Computed values

inverse spinel NiFe2O4 (space group Imma) by r²SCAN+D3 (remark: D3 may have made this false) => isotropic modulus of rigidity 72.7 GPa, orientation-averaged Young's modulus 195 GPa, Poisson coefficient ν in the isotropic approximation 0.341; vs lab value: NiFe2O4 (Fd-3m): shear modulus 73.4 GPa (polycrystal, 298 K), Young's modulus 180 GPa, Poisson's ratio 0.327 (polycrystal, 298 K)
LaPd2As2 (space group I4/mmm) by LAK => formation enthalpy -0.9 eV per atom
PrScO3 (space group Pnma) by r²SCAN => lattice constant a 5.812 angstrom, unit cell dimension b 8.054 angstrom, lattice parameter c 5.618 angstrom; vs lab value: a = 5.78, b = 8.024, c = 5.607 Å (orthorhombic perovskite, Pnma setting, powder X-ray diffraction, on the paper's own axes)
cotunnite-type CaH2 (space group Pnma) by HSEsol => computed bandgap energy 3.9 eV
C15 YIr2 (space group Fd-3m) by r²SCAN => formation enthalpy -0.9 eV per atom; vs lab value: formation enthalpy -178 kJ/mol (give or take 0.029, by direct-synthesis calorimetry)
orthorhombic CuGeO3 (space group Pmma) by revPBE (remark: it relaxed far from the starting structure) => spin magnetic moment of Cu 0.56 Bohr magnetons
DyVO4 (space group I41/amd) by MS2 => formation enthalpy -3.1 eV per atom
orthorhombic chrome carbide (Cr3C2) (space group Pnma) by GGA-PBE => spin magnetic moment of Cr 0.00 Bohr magnetons, spin magnetic moment of C 0.00 Bohr magnetons